Computed values

- rhombohedral Na5BaPbBi (#160): r2SCAN+rVV10 average volume per atom 29.6 Å^3/atom
- CaBiO2Br (P21/m): HSE06 average volume per atom 21.2 Å^3/atom
- orthorhombic ScNiSi2 (#63): r2SCAN average volume per atom 14.7 Å^3/atom
- monoclinic LiSbS2 (#15): HSE06 average volume per atom 21.5 Å^3/atom
- hydrogen chloride phase III: r2SCAN average volume per atom 19.8 Å^3/atom [experiment: volume = 19.77 Å³/atom (diffraction)]
- orthorhombic barium indium oxide: r2SCAN average volume per atom 17.0 Å^3/atom [experiment: volume = 16.97 Å³/atom (diffraction)]
- hexagonal Th2Sn (#194): r2SCAN average volume per atom 30.1 Å^3/atom
- hexagonal NaNbSe2 (#194): r2SCAN+rVV10 average volume per atom 20.1 Å^3/atom [experiment: volume = 20.10 Å³/atom (diffraction)]
- orthorhombic cupric sulfide (#38): r2SCAN average volume per atom 16.8 Å^3/atom [experiment: CuS (P63/mmc): volume = 16.82 Å³/atom (55 K, diffraction)]
- tetragonal BaCo2P2 (#139): r2SCAN+rVV10 average volume per atom 17.6 Å^3/atom
- delafossite AgCoO2 (R-3m): r2SCAN+U average volume per atom 10.9 Å^3/atom
- hexagonal LiThB (#189): PBE average volume per atom 17.3 Å^3/atom
- cubic RhPS (#198): HSE06 average volume per atom 14.8 Å^3/atom
- rhombohedral niobium diboride (#166): r2SCAN average volume per atom 9.9 Å^3/atom
- hexagonal K3Ba3AsP2 (#189): r2SCAN+rVV10 average volume per atom 33.0 Å^3/atom
- cubic MgPd3H (#221): r2SCAN average volume per atom 12.7 Å^3/atom
- cubic ScZrTc2 (#225): r2SCAN average volume per atom 17.2 Å^3/atom
- tetragonal LaCuAl3 (#107): r2SCAN+rVV10 average volume per atom 19.4 Å^3/atom
- tetragonal AgP3 (#122): r2SCAN average volume per atom 19.5 Å^3/atom
- tetragonal LuAgS2 (#141): HSE06 average volume per atom 21.5 Å^3/atom
- hexagonal LaCdTl (#189): r2SCAN average volume per atom 28.3 Å^3/atom
- zinc-blende gallium(III) antimonide: HSE06 average volume per atom 28.9 Å^3/atom
- K2NbO3(OH) (Cm): r2SCAN average volume per atom 13.8 Å^3/atom
- cubic Pb2MgTeO6: HSE06 average volume per atom 12.7 Å^3/atom [experiment: volume = 12.72 Å³/atom (diffraction)]